{"formula": "VBiPbO₅ (1 1 0) surface", "sg": "C2/m", "xc": "band alignment in G0W0 (on r²SCAN's bands)", "IP (G0W0) [eV]": 6.59, "E_vac − E_CBM (G0W0, most stable face) [eV]": 2.63}
{"formula": "Br|Ge3Si2|Br at −1.5% strain with 20×10¹² electrons per cm²", "xc": "r²SCAN", "Stark shift ΔEg [meV]": 175, "CET [nm]": 1.59}
{"formula": "LiTiO₅P", "sg": "P2₁/c", "xc": "r²SCAN", "electron self-trapping energy [eV]": 0.79, "electron polaron level depth (E_CBM − ε_pol) [eV]": 1.76, "depth of the self-trapped electron level on Ti [eV]": 1.76}
{"formula": "ScOCl", "sg": "P4/nmm", "xc": "HSE06+D3", "ΔHf [eV atom⁻¹]": -3.15, "lab value": "ScOCl (Pmmn): formation enthalpy -957.3 kJ/mol (298 K)"}
{"formula": "HF with O=C(O)C(F)(F)Cl as an additive (temperature 240 °C, pressure 15000 Pa)", "xc": "PySCF (B3LYP, small basis)", "remark": "the pressure is the additive's, beside 1,000 Pa of HF", "helper saddle energy (nitride) [eV]": -0.43, "branching fraction of the additive-assisted channel in nitride etching": 0.89, "transition state energy on oxide with the additive [eV]": 0.07, "log₁₀(selectivity for nitride)": 2.79}
{"formula": "NbIBr", "sg": "F4̄3m", "xc": "r²SCAN", "theoretical Eg [eV]": 1.49}
{"formula": "BaZnBr4", "sg": "I41/a", "xc": "DD-RSH-CAM with spin-orbit coupling", "theoretical bandgap difference (lowest direct − fundamental, DD-RSH-CAM) [eV]": 0.00}
{"formula": "PtCa₂", "sg": "Pnnm", "xc": "PBE", "D_calc [g/cm³]": 4.79, "energy above the lowest-energy combination of other phases [meV per atom]": 77, "E_coh [eV atom⁻¹]": 3.81, "density of states at the Fermi level [per eV per atom]": 0.26}
{"formula": "GeI₂", "sg": "R3̄m", "xc": "HSE06", "theoretical minimum direct band gap [eV]": 2.63, "lab value": "GeI2 (P-3m1): band gap 2.59 eV (optical measurement)"}
{"formula": "PaO2F", "sg": "P-3m1", "xc": "PBE", "ΔHf [eV atom⁻¹]": -3.65}
{"formula": "Sn₃CuZr₅ (112̄0) surface", "sg": "P6₃/mcm", "xc": "r²SCAN", "surface energy per unit area [J m⁻²]": 1.69}
{"formula": "Au₂LuCa (1 1 0) surface", "sg": "Fm3̄m", "xc": "r²SCAN", "surface energy per unit area [J m⁻²]": 0.88}
{"formula": "CuPb₂I₅", "sg": "P3m1", "xc": "r²SCAN+rVV10", "D_calc [g/cm³]": 6.10, "energy above the lowest-energy combination of other phases [meV per atom]": 36, "E_coh [eV atom⁻¹]": 2.76}
{"formula": "Rh (1 1 1) surface", "sg": "Fm3̄m", "xc": "PBE", "surface energy per unit area [J m⁻²]": 2.05}
{"formula": "Ir₂OsB₂", "sg": "I4/mmm", "xc": "LDA", "volume per atom [Å³/atom]": 10.9}
{"formula": "LuScV2O8", "sg": "I-4m2", "xc": "r²SCAN", "D_calc [g/cm³]": 5.09, "energy above the lowest-energy combination of other phases [meV per atom]": 8, "E_coh [eV atom⁻¹]": 6.55}
{"formula": "Cd₂EuAs₂", "sg": "P3̄m1", "xc": "PBEsol", "f-electron excitation energy to the unoccupied bands in the Hubbard-I approximation [eV]": 1.5}
{"formula": "BaNaH₃", "sg": "Pnma", "case": "element: H, temperature: 600, vacancies: 2", "xc": "PET-MAD, by classical dynamics", "remark": "the mean slope of a curved Arrhenius plot", "activation energy of hydrogen self-diffusion with 2% vacancies on the hydrogen sublattice from molecular dynamics with a universal machine-learning interatomic potential [eV]": 0.22}
{"formula": "Cl/CN-modified Si(111) (θ_Cl = 2/3, θ_CN = 1/3)", "xc": "VASP (PBE)", "E_graft [eV per site]": -0.388, "ionisation potential [eV]": 6.88, "electron affinity (E_vac − EC) [eV]": 6.31}
{"formula": "GaZnLa", "sg": "P6₃mc", "xc": "PBEsol", "volume per atom [Å³/atom]": 22.2}
{"formula": "GaAs doped to 10^17.5 cm⁻³ with beryllium and grown at 550 °C with the anion chemical potential a fraction 0.8 of the way from the anion-poor to the anion-rich limit", "xc": "VASP (PBEsol with hybrid band edges)", "remark": "in holes, at the solubility limit", "log10 of the doping limit in cm⁻³": 19.51}
{"formula": "PdRaP", "sg": "P2₁3", "xc": "PBEsol", "volume per atom [Å³/atom]": 24.2}
{"formula": "In₈La₅Sr₃ (1 0 0) surface", "sg": "Pm3̄m", "xc": "r²SCAN+rVV10", "surface energy per unit area [J m⁻²]": 1.03}
{"formula": "Ni₃Ta₂Si", "sg": "P6₃/mmc", "xc": "r²SCAN", "ΔHf [eV atom⁻¹]": -0.51}